Simulation summary

ZrWSn2Se6S2 (C2/m) | hybrid DFT (HSE06) | mean atomic volume 25.8 Å³ per atom
HfFe5 (F-43m) | DFT-PBEsol | mean atomic volume 12.5 Å³ per atom
bulk Janus 3R-MoSSe, under biaxial strain of -0.75% in the (0001) plane | rev-vdW-DF2 | mean atomic volume 18.9 Å³ per atom
Y2ZnGa (P4/mmm) | MACE-MPA-0 (machine-learned potential) | mean atomic volume 22.9 Å³ per atom
CuPt-ordered In2SbAs (R3m) | vdW-DF3-opt1 | mean atomic volume 31.7 Å³ per atom
LaLuCu2O2Se2 (P4mm) | DFT-PBEsol | mean atomic volume 16.4 Å³ per atom
Zr3Ru (Immm, #71) | DFT (r2SCAN) | mean atomic volume 20.1 Å³ per atom
Cu2HgPbS4 (I-42m), +1% biaxial strain in the (001) plane | DFT (r2SCAN) | mean atomic volume 22.3 Å³ per atom
Hg3STe2 (Cmc21) | PET-MAD-S 1.6 (machine-learned potential) | mean atomic volume 32.1 Å³ per atom
LaYInCd (F-43m) | MS2 | mean atomic volume 27.9 Å³ per atom
chalcopyrite copper gallium sulfide | DFT (LDA) | mean atomic volume 17.7 Å³ per atom; vs experiment: volume 18.72 Å³/atom (diffraction)
NaLi2MoF6 (R-3), -1.5% uniaxial strain along [0001] | LC-ωPBE | mean atomic volume 12.2 Å³ per atom
NaLiSrBr4 (Cm), at 2 GPa | hybrid DFT (HSE06) | mean atomic volume 28.7 Å³ per atom
Ca2Rh3Mg (R-3m, #166) | DFT-PBEsol | mean atomic volume 18.2 Å³ per atom
Mg2CuAgAl2 (C2/m) | GAM | mean atomic volume 17.1 Å³ per atom
La4Ga2Al (R-3m, #166) | DFT (r2SCAN) | mean atomic volume 29.6 Å³ per atom
AlLaRu2Ge2 (P4mm) | PET-OMat-S (machine-learned potential) | mean atomic volume 19.7 Å³ per atom
ordered Zr0.5Ti0.5VSi (P4mm, #99) | DFT (r2SCAN) | mean atomic volume 15.4 Å³ per atom
Y2CN2O2 (P63/mmc, #194), +2.25% [0001] uniaxial strain | PET-OMat-S (machine-learned potential) | mean atomic volume 14.2 Å³ per atom
half-Heusler lithium zinc arsenide (F-43m, #216), at a pressure of 6 GPa | DFT-PBEsol | mean atomic volume 15.6 Å³ per atom
Rb2ZrClI3Br2 (Cm, #8) | PET-OMat-S (machine-learned potential) | mean atomic volume 42.1 Å³ per atom
PtCd2 (Fm-3m, #225) | hybrid DFT (HSE06) | mean atomic volume 21.9 Å³ per atom
Rb2PI5 (I4mm, #107) | DFT-PBEsol | mean atomic volume 42.8 Å³ per atom
Ti4Ni4In2BiSb (I-4) | DFT (LDA) | mean atomic volume 16.7 Å³ per atom
Ac3O4Br (P4/mmm, #123) | DFT (r2SCAN) | mean atomic volume 22.1 Å³ per atom
ordered CdSe0.5S0.25Te0.25 (Pm, #6) | HISS | mean atomic volume 29.1 Å³ per atom
Fr4ZnAs2 (R-3m, #166) | hybrid DFT (HSE06) | mean atomic volume 48.7 Å³ per atom
ordered InTe0.5S0.5 (Pmn21, #31), +1.2% [001] uniaxial strain | PET-OMAD-S (machine-learned potential) | mean atomic volume 27.4 Å³ per atom
CaMnRhP2 (I-4m2) | DFT (r2SCAN) | mean atomic volume 15.4 Å³ per atom
HfTi2FeOs2Al6 (Imm2, #44) | HISS | mean atomic volume 14.2 Å³ per atom
KInSe (Cmcm, #63) | optB86b-vdW | mean atomic volume 28.8 Å³ per atom
CsRb4Cl5 (Immm) | DFT (r2SCAN) | mean atomic volume 37.6 Å³ per atom